DFT results

trigonal AlInCu2O4 (P-3m1, #164) / DFT (PBE) / bulk modulus: 138 GPa
Sr2HfRuO6 (I4/m), +1% biaxial strain in the (100) plane / DFT (PBEsol) / volume: 12.8 Å³ per atom
orthorhombic lead titanate (PbTiO3) (Amm2, #38), on the lattice of BaTiO3 / rVV10 / theoretical band gap: 2.09 eV
CrMn5GaGe (Amm2), +5.4% shear strain between [001] and [010] / MACE-MPA-0 (machine-learned potential) (remark: doubtful: it relaxed to a cell whose proportions differ from the given one's by over 8%) / energy relative to the unstrained cell: 11.20 meV/atom / shear stress: 5.315 GPa
cubic Cd3BaO4 (Pm-3m, #221) / DFT (PBEsol) / theoretical band gap: 0.00 eV
orthorhombic TiCu2P2Cl2 (Fmm2, #42), on the lattice of Cu2SiP2Cl2 / PBE+D3(BJ) / mean distance to the nearest neighbour: 2.195 Å / mean distance from the Ti site to its 4 nearest neighbours: 2.283 Å
YSc2InN4 (I4/mmm) / MACE-MPA-0 (machine-learned potential) / bulk modulus: 185 GPa
LiCaP (P-62m), -1% biaxial strain in the (0001) plane / AM05 / volume: 18.7 Å³ per atom
tetragonal dicopper antimonide (Cu2Sb) (P4/nmm, #129), -1.5% uniaxial strain along [110], other dimensions held / vdW-DF2 / density of states within about 0.2 eV of the Fermi level: 0.371 states/eV per atom
orthorhombic MnBeSeS (Pmm2, #25) / DFT (PBEsol) (remark: not the ground state) / largest spin moment on one atom: 4.127 μB
monoclinic Ga2Pt3Sb2 (C2/m, #12) / DFT (PBE) / formation energy: -0.49 eV per atom
trigonal ordered In0.75Al0.25Sb (P3m1, #156) / DFT (PBEsol) / formation energy: -0.06 eV per atom
gallium antimonide (GaSb) / WC / volume: 28.4 Å³ per atom
NiAs-type magnesium telluride, at 3 GPa / DFT-LDA / theoretical band gap: 0.67 eV; vs experimental value: MgTe (phase not stated) at ambient pressure: band gap 3.6 eV
tetragonal V2MgO4 (I4_1/a, #88) / PBE+U / volume: 11.2 Å³ per atom; vs experimental value: V2MgO4 (Fd-3m): volume 10.66 Å³/atom (diffraction)
CdHgSe2 (P3m1), -4.5% biaxial strain in the (11-20) plane / PBE+D3 / energy relative to the unstrained cell: 15.69 meV/atom / mean in-plane stress, positive in tension: -1.585 GPa
rhombohedral ordered Ta0.25Nb0.75Co2 (R3m, #160), +2% biaxial strain in the (0001) plane, other dimensions held / DFT (PBE) (remark: doubtful) / energy relative to the unstrained cell: 15.54 meV/atom
monoclinic VAu3O4 (C2/c, #15) / PBE+U / lattice constant a: 11.62 Å / lattice constant b: 6.179 Å / lattice constant c: 9.696 Å / β of the conventional cell: 120.0 °
cubic Na3OCl (Pm-3m, #221), +2% biaxial strain in the (001) plane, other dimensions held / DFT-LDA / static dielectric constant: 19.7
rhombohedral Al3AsSe3 (R3m, #160) / DFT (PBEsol) / volume: 21.8 Å³ per atom
monoclinic ordered Ge0.25Si0.75O2 (C2, #5), +0.5% biaxial strain in the (001) plane / DFT (PBE) / energy relative to the unstrained cell: 0.082 meV/atom / mean in-plane stress, positive in tension: 0.313 GPa
monoclinic Hf3C2N (C2/m, #12) / DFT (PBEsol) / volume: 11.9 Å³ per atom
trigonal ordered Si0.5Ge0.5 (P3m1, #156), +1.6% biaxial strain in the (0001) plane / optB88-vdW / volume: 22.7 Å³ per atom
MgZnGe2O6 (R3), +4.5% biaxial strain in the (0001) plane / HSE06@PBE / theoretical smallest direct gap: 3.846 eV